Computed values

## Li2B2Se5 [Cmcm]
r²SCAN+rVV10 results
volume per atom: 22.6 A^3/atom
experiment: Li2B2Se5 (C2/c): volume 18.25 Å³/atom (diffraction)

## BaMgSi [P4/nmm]
r2SCAN results
volume per atom: 28.4 A^3/atom
experiment: volume 27.88 Å³/atom (diffraction)

## Al5Mn2Ti [I4/mmm]
r2SCAN results
volume per atom: 14.5 A^3/atom

## Sc5Sb4Te [Immm]
r2SCAN results
volume per atom: 25.4 A^3/atom

## Ir3BaGe2 [P6/mmm]
r2SCAN results
volume per atom: 18.4 A^3/atom

## Mg8Cd15SiS24 [P1]
r²SCANh results
volume per atom: 24.3 A^3/atom

## BiNaS2 [R-3m]
r²SCAN+rVV10 results
volume per atom: 23.5 A^3/atom

## Zn2As2O7 [C2/c]
r2SCAN results
volume per atom: 12.2 A^3/atom
experiment: volume 12.13 Å³/atom (240 K, diffraction)

## Ti8Zn7MgN16 [P1]
r²SCANh results
volume per atom: 12.0 A^3/atom

## CuNd2RbS4 [Cmcm]
r²SCAN+rVV10 results
volume per atom: 24.9 A^3/atom
experiment: volume 24.82 Å³/atom (diffraction)

## Ga2Y4O9 [P21/c]
HSE06 results
volume per atom: 14.0 A^3/atom

## Pt3V(SO4)4 [P-1]
r2SCAN results
volume per atom: 14.5 A^3/atom

## Y3VCo8 [R3m]
r2SCAN results
volume per atom: 15.0 A^3/atom

## chalcopyrite AgInSe2 [I-42d], no spin
r²SCAN+rVV10 results
volume per atom: 27.6 A^3/atom
experiment: AgInSe2 (I-42d): volume 27.27 Å³/atom (diffraction)

## Pd8Tm3Sb4 [Fm-3m]
PBEsol results
volume per atom: 18.3 A^3/atom

## Pt7Ge [I-42m]
r2SCAN results
volume per atom: 15.3 A^3/atom

## ScGeTe3 [R-3]
r²SCAN+rVV10 results
volume per atom: 31.0 A^3/atom

## Bi2Sr4O [I4/mmm]
r²SCAN+rVV10 results
volume per atom: 31.1 A^3/atom

## SmTl2 [Cmmm]
r2SCAN results
volume per atom: 27.6 A^3/atom

## SrNi2Zn [Pmma]
r2SCAN results
volume per atom: 18.4 A^3/atom

## monoclinic VTe2
r²SCAN+rVV10 results
volume per atom: 25.9 A^3/atom

## ZnAuPd6 [C2/m]
r2SCAN results
volume per atom: 15.0 A^3/atom

## CaY2BeO5 [Pnma]
r2SCAN results
volume per atom: 11.2 A^3/atom

## Zr2Y2N3 [R-3m]
r2SCAN results
volume per atom: 15.4 A^3/atom